| formula | symmetry | system | theory | cell volume per atom [Å^3/atom] | lab value |
|---|---|---|---|---|---|
| rubidium gold chloride (Rb₄AuCl₃) | Cmmm, orthorhombic | - | r2SCAN | 37.6 | - |
| geikielite (TiMgO₃) | R-3, rhombohedral | under uniaxial strain of -2.4% in the [1-100] direction | AM05 | 10.2 | unstrained TiMgO3 (R-3): volume = 10.25 Å³/atom (diffraction) |